C30H36S4 (P-1): calculated and measured properties

Volume: calculated: r²SCAN+rVV10 9.2 Å³/atom | lab: 9.75 Å³/atom (293 K, diffraction)